NaCu₂PSe₄ (space group I4̄2m) was studied in r²SCAN, where its density equals 4.61 g/cm³, its energy above competing phases equals 27 meV/atom and its cohesive energy equals 3.22 eV/atom.
A (021) slab of ordered Hf₀.₇₅Zr₀.₂₅O₂ (space group P2) was studied in r²SCAN, where its surface energy equals 1.59 J/m2.
Within perturbation theory (r2SCAN), ZnInAsSe (space group R3m) is found to have an electronic permittivity, as AMSET was given it of 9.0.
Within r2SCAN+rVV10, without spin-orbit coupling, over all directions, YMoN₃ (space group C2/c) is found to have a mean electron effective mass of 1.89 m_e.
Within r²SCAN, Li2PbGeS4 (space group I-42m) is found to have a bulk modulus of 41 GPa.
Within r2SCAN+U, the (31-1) surface of Ca2Ti3O8 (space group C2/m) is found to have an ionization energy of 6.87 eV.
Within HSE06, Al₂TeSe₂ (space group Cc) is found to have a calculated least direct gap of 1.83 eV.
As measured, CuScO2 (3-layer polytype, R-3m) has an optical gap of 3.88 eV (powder, UV-vis absorption spectra). 2H-copper scandium oxide (space group P6₃/mmc) was studied in HSE06, where its calculated least direct gap equals 3.75 eV.
TaSbO₄ (space group Pnna) was studied in r²SCAN, where its electronic permittivity by r2SCAN equals 5.34.
Within r2SCAN+rVV10, a (011̄1) slab of CaGa₂H₂ (space group P3̄m1) is found to have a surface energy of 1.02 J/m2.
Ag₂HgGeTe₄ (space group I4̄) was studied in r²SCAN, where its shear modulus equals 14 GPa and its Young's modulus equals 38 GPa.
Experiment gives Lu2(CN2)3 (R-3c) a volume of 15.13 Å³/atom (293 K, diffraction). Within HSE06, lutetium carbodiimide (space group R3̄c) is found to have a volume of 15.4 Å³/atom.
Within HSE06, Cu2GeTe2Se (space group Imm2) (remark: without scattering by electrons; metallic, and in good metals electrons carry most of the heat; the lattice part leaves out scattering by electrons, so may be too high) is found to have a lattice thermal conductivity along a at 300 K by the Boltzmann equation in HSE06 of 5.54 W/(m K), a lattice thermal conductivity along b at 300 K by the Boltzmann equation in HSE06 of 5.73 W/(m K), a lattice thermal conductivity along c at 300 K by the Boltzmann equation in HSE06 of 5.15 W/(m K), a mean lattice thermal conductivity with one isotope of each element at 300 K by the Boltzmann equation in HSE06 of 5.55 W/(m K) and a lattice thermal conductivity in its best direction at 300 K by the Boltzmann equation in HSE06 of 5.73 W/(m K).
Within r2SCAN+rVV10, ZnAlAsS (space group R3m) is found to have a lattice thermal conductivity along a at 300 K by the Boltzmann equation in r2SCAN of 19.95 W/(m K), a lattice thermal conductivity along b at 300 K by the Boltzmann equation in r2SCAN of 19.95 W/(m K), a lattice thermal conductivity along c at 300 K by the Boltzmann equation in r2SCAN of 19.00 W/(m K), a free path beyond which half of the heat is carried at 300 K by the Boltzmann equation in r2SCAN of 200.7 nm, a mean lattice thermal conductivity with one isotope of each element at 300 K by the Boltzmann equation in r2SCAN of 20.27 W/(m K) and a share of the heat-carrying phonons' scattering that is by four-phonon collisions at 300 K by the Boltzmann equation in r2SCAN of 12.1 %.
AlAsO3 (space group Pnma) (temperature: 300) was studied in HSE06, where its lattice thermal conductivity along c at 300 K by the Boltzmann equation in HSE06 equals 4.49 W/(m K).
HgBeTe₂ (space group I4̄2d) (temperature: 900, carriers: electrons, doping: 19) was studied in r2SCAN's bands with HSE06's correction to the gap (with spin-orbit coupling), where its calculated band gap with spin-orbit coupling equals 1.56 eV.
Within r²SCAN, Sr6N3I2Br (space group P-3m1) is found to have a volume of 26.2 Å³/atom.
KHgCl3 (space group Pnma) was studied in the Bethe-Salpeter equation (on r2SCAN's bands), where its binding energy of the lowest singlet exciton by the Bethe-Salpeter equation equals 1.240 eV, its height of the lowest singlet exciton above the lowest triplet equals 563.5 meV, its best-polarised oscillator strength of the first bright exciton equals 1.2 per nm³, its total oscillator strength of the first bright exciton equals 0.39 per nm³, its separation of the lowest singlet from the first that isn't dark equals 14 meV and its height of the first bright exciton above the lowest singlet equals 14 meV.
A (0001) slab of CaBi₂Se₄ (space group R3̄m) was studied in r2SCAN+rVV10, where its ionization energy equals 6.31 eV.
Ca₂YAu₃ (space group Cmmm) was studied in r2SCAN+rVV10, where its volume equals 22.9 Å³/atom.
Y2Mg3 (space group I4/mmm) was studied in r²SCAN, where its density equals 3.11 g/cm³, its energy above competing phases equals 31 meV/atom, its cohesive energy equals 2.75 eV/atom and its states at Fermi level equals 0.46 per eV per atom.
Ba₃(BO₃)As (space group P6₃/mmc) was studied in r2SCAN+rVV10, where its formation energy equals -2.58 eV/atom.
Within r2SCAN+rVV10, WC-type zirconium monotelluride is found to have a density of 7.58 g/cm³, an energy above competing phases of -52 meV/atom, a cohesive energy of 5.32 eV/atom and a states at Fermi level of 0.12 per eV per atom.
Within r²SCAN, KLiS (space group P4/nmm) is found to have a volume of 21.5 Å³/atom.
Sc₄S₃ (space group Cmmm) was studied in phonons alone in r2SCAN, at 300 K, where its mean free path of electrons at 300 K in r2SCAN, with any correction for spin-orbit coupling equals 5.1 nm and its phonon-limited resistivity at 300 K in r2SCAN, with any correction for spin-orbit coupling equals 47.91 μΩ cm.
Sn₃WO₆ (space group C2/c) was studied in r2SCAN+rVV10, where its formation energy equals -1.80 eV/atom.
Within HSE06+D3, Bi8Te3 (space group R-3m) is found to have a share of the heat-carrying phonons' scattering that is by four-phonon collisions at 300 K by the Boltzmann equation in HSE06 of 10.9 % and a free path beyond which half of the heat is carried at 300 K by the Boltzmann equation in HSE06 of 23.7 nm.
A (112) slab of titanium monoboride (space group Pnma) was studied in r²SCAN, where its work function equals 3.79 eV.
Within r²SCAN, the (201) surface of Nb6RhPd (space group Pm-3) is found to have a work function of 4.00 eV.
Within HSE06, Te₃Se (space group C2/m) is found to have a formation energy of 0.18 eV/atom.
HfGe (space group Pnma) was studied in the bands' velocities (r2SCAN, with PBEsol's spin-orbit correction), where its plasma energy in r2SCAN equals 1.85 eV.
NaGaTe₂ (space group I4/mcm) was studied in r²SCAN, where its density equals 4.96 g/cm³, its energy above competing phases equals 8 meV/atom and its cohesive energy equals 2.83 eV/atom.